Compound, Symmetry, System, Method, Remark, Result, measured
alpha-quartz GeO2, #154, -, rigid-ion Morse (force field), -, atomic volume 17 Å³ per atom, "volume 13.54 Å³/atom (298 K, diffraction)"
Y3ScO6, #148, -, evGW0@r²SCAN, -, theoretical minimum direct band gap 6.480 eV, -
Ga4S4TeSe, #44, -, PET-OMAD-S+D3(BJ) (machine-learned potential), -, K_0 31 GPa, -
IrIn2, #140, -, DFT (PBEsol), -, minimum optical phonon frequency ω_min at the Γ point (imaginary modes negative) 64.54 cm^-1; phonon-limited in-plane resistivity ρ_ab at 300 K 15.20 micro-ohm cm; phonon-limited electrical resistivity ρ_c at 300 K 25.92 micro-ohm cm; λ 0.632; electron mean free path at 300 K 6.638 nm, -
InAl4AsPSb3, #8, -, r²SCAN-L, -, atomic volume 27 Å³ per atom, -
Sc3ZnO, #176, -, DFT (PBEsol), -, K_0 93 GPa, -
CaRuAs, #187, -, PBEsol+SOC, -, theoretical VBM–CBM gap 0.0 eV, -
δ-AuSn, -, (0001)-plane biaxial strain: +2.4%, vdW-DF, -, atomic volume 27 Å³ per atom, unstrained AuSn (P63/mmc): volume 22.35 Å³/atom (diffraction)
RuNiIr, I4mm, -, rev-vdW-DF2, -, heat of formation 0.1 eV per atom, -
La2TeSeH2, #187, in the unit cell of Lu2TeSeH2, r2SCAN meta-GGA, -, theoretical minimum direct band gap 1.932 eV, -
Sc2Mg, #63, -, HSE06 hybrid DFT, without LO-TO splitting, highest Γ-point phonon frequency 261 cm^-1, -
TiPtCoAl, F-43m, -, SCAN, not the ground state, electronic density of states near the Fermi level (within about 0.2 eV) 0.197 states/eV per atom; average Fermi velocity 2.766 10⁵ m/s; spin polarisation near the Fermi level 70.24 %; max. atomic spin moment m_s 1.704 μB, -